Formula & Space group & System & Theory & Volume [Å³/atom] & measured \\
\hline
δ-TiH2 & Fm-3m & -0.75% biaxial strain in the (110) plane & r²SCAN & 7.2 & unstrained TiH2 (Fm-3m): volume = 7.25 Å³/atom (diffraction) \\
Au1 Cu2 Ti1 & P4/mmm & - & MACE-MPA-0 (machine-learned potential) & 14.6 & - \\
rock-salt SrTe & Fm-3m & - & PBE+D3 & 36.9 & - \\
Cl2 Cs1 I1 Pb1 & P4/mmm & - & AM05 & 41.5 & - \\
ZnHg3Te4 & P-43m & - & PET-OMat-S (machine-learned potential) & 35.0 & - \\
Na4Pd3AuPb4 & C222 & - & PBEsol & 22.4 & - \\
Co3 Li2 O8 V1 & R-3m & - & PBE+U & 9.5 & - \\
MnZnS2 & Cm & -1.5% biaxial strain in the (010) plane & PET-OMat-S (machine-learned potential) & 20.8 & - \\
KTl2Bi & Fm-3m & - & PW91 & 34.0 & - \\
Li3Cu5 & P3m1 & - & PBE & 12.9 & - \\
Cs1 Lu1 Mn2 O6 & P-6m2 & - & MACE-MPA-0 (machine-learned potential) & 12.8 & - \\
In3 N6 Sc2 Y1 & P3m1 & +1% equibiaxial strain in (0001) & PBEsol & 12.6 & - \\
As6 Ga8 P1 Sb1 & Pmm2 & - & PBEsol & 23.0 & - \\
ordered Hf0.25Zr0.75Se2 & P-3m1 & +1% equibiaxial strain in (0001) & PBE+D3(BJ) & 24.7 & - \\
Na1 Nb1 O3 & R3c & - & r²SCAN & 11.9 & volume = 11.93 Å³/atom (84 K, diffraction) \\
N4 Ta2 W1 Zr1 & Cmmm & under 3 GPa & PBE & 10.8 & - \\